Simulation summary

[HSE06 hybrid DFT] InPSnS (R3m, no. 160): theoretical bandgap energy = 0.00 eV
[rVV10] AsSeF (P21/m): theoretical bandgap energy = 1.17 eV
[DFT (PBEsol)] Zn2Au3 (C2/m, no. 12): theoretical bandgap energy = 0.00 eV
[SOGGA] ordered Cd0.5Hg0.5Se0.75Te0.25 (R3m, no. 160): theoretical bandgap energy = 0.00 eV
[DFT (PBEsol)] GaAlCO (Pmm2, no. 25): theoretical bandgap energy = 0.95 eV
[PBEsol+D3] NH4At (Imm2, no. 44), -2% equibiaxial strain in (001): theoretical bandgap energy = 3.38 eV
[r2SCAN+SOC] stannite ZnCu2SiS4: theoretical bandgap energy = 1.63 eV; vs expt.: ZnCu2SiS4 (wurtz-stannite, Pmn21): band gap 3.1 eV (indirect, E parallel to c, extrapolated to 0 K)
[DFT (PBEsol)] ordered Ba0.25Sr0.75TiO3 (P4/mmm, no. 123): theoretical bandgap energy = 1.83 eV; vs expt.: Ba0.25Sr0.75TiO3 (alloy, Pm-3m): band gap 3.4 eV (film, UV-vis spectrophotometry)